HfZrN2 (No. 123)
functional: AM05
volume per atom: 12 Å³/atom

SrPbTi2O6 (No. 121)
functional: DFT (PBE)
volume per atom: 12 Å³/atom

Sn2PtS4Se2 (No. 12)
functional: PBE+D3(BJ)
volume per atom: 22 Å³/atom

alpha-Sr2CrO4
functional: DFT (r2SCAN)
volume per atom: 13 Å³/atom
measured: Sr2CrO4 (Pna21): volume 14.80 Å³/atom (diffraction)

In2Al5 (C2/m)
functional: PET-OMat-S (machine-learned potential)
volume per atom: 20 Å³/atom

Al2AsBi (No. 160)
functional: PET-OMat-S (machine-learned potential)
volume per atom: 28 Å³/atom

Ta3NbS8 (No. 164)
functional: r²SCAN+D3(BJ)
volume per atom: 19 Å³/atom

GeC3 (P-4m2)
functional: GFN1-xTB (tight binding)
volume per atom: 9 Å³/atom

AlGa2B3N6 (No. 8)
functional: PET-OMat-S (machine-learned potential)
volume per atom: 9 Å³/atom

Ga2TeSe (R3m)
functional: PBE+D3(BJ)
volume per atom: 27 Å³/atom

MgZnCl4 (C2/m)
functional: PET-MAD-S 1.6+D3(BJ) (machine-learned potential)
volume per atom: 22 Å³/atom

SnWO4 (tin tungstate) (No. 109)
functional: SevenNet-l3i5 (machine-learned potential)
volume per atom: 13 Å³/atom
measured: SnWO4 (Pnna): volume 13.65 Å³/atom (diffraction)

SnSO (No. 33)
functional: DFT (PBE)
volume per atom: 18 Å³/atom

Hf2VRe3 (No. 194)
functional: DFT (PBE)
volume per atom: 17 Å³/atom

SiC (silicon carbide) (No. 6)
functional: DFT (PBE)
volume per atom: 11 Å³/atom
measured: SiC (24-layer polytype, R3m): volume 10.37 Å³/atom (diffraction)

Th4AsP3 (No. 229)
functional: DFT (r2SCAN)
volume per atom: 23 Å³/atom

LiPt2Sn (P63/mmc)
functional: SevenNet-0 (machine-learned potential)
volume per atom: 18 Å³/atom

MgCdO2 (P4/mmm)
functional: rSCAN
volume per atom: 12 Å³/atom

AuCu2Sn (No. 40)
functional: DFT (PBEsol)
volume per atom: 16 Å³/atom

La2AlGaO6 (No. 148)
functional: r²SCAN+rVV10
volume per atom: 11 Å³/atom

SnTiO4 (No. 149)
functional: SevenNet-0 (machine-learned potential)
volume per atom: 26 Å³/atom

LiBiO3 (lithium bismuthate) (No. 167)
functional: WC
volume per atom: 12 Å³/atom

ZrCuSiAs (No. 129)
functional: DFT (PBEsol)
volume per atom: 16 Å³/atom

MgAl (No. 166)
functional: rev-vdW-DF2
volume per atom: 20 Å³/atom

GaAlSb2 (No. 160)
functional: DFT (PBE)
volume per atom: 30 Å³/atom

Si2GeO6 (C222)
functional: DFT (PBE)
volume per atom: 15 Å³/atom

CdHgTe2 (No. 156)
functional: Stillinger-Weber (force field)
volume per atom: 34 Å³/atom

Ti8CN3 (C222)
functional: MACE-MPA-0 (machine-learned potential)
volume per atom: 13 Å³/atom

orthorhombic tridymite (SiO2) (C2221)
functional: MACE-MPA-0 (machine-learned potential)
volume per atom: 16 Å³/atom
measured: volume 15.08 Å³/atom (diffraction)

In4Ga2ScAlN8 (C2)
functional: r²SCAN+D3(BJ)
volume per atom: 13 Å³/atom

SnSiO4 (Immm)
functional: DFT (PBE)
volume per atom: 10 Å³/atom

Y4InCu3 (No. 229)
functional: DFT (PBEsol)
volume per atom: 22 Å³/atom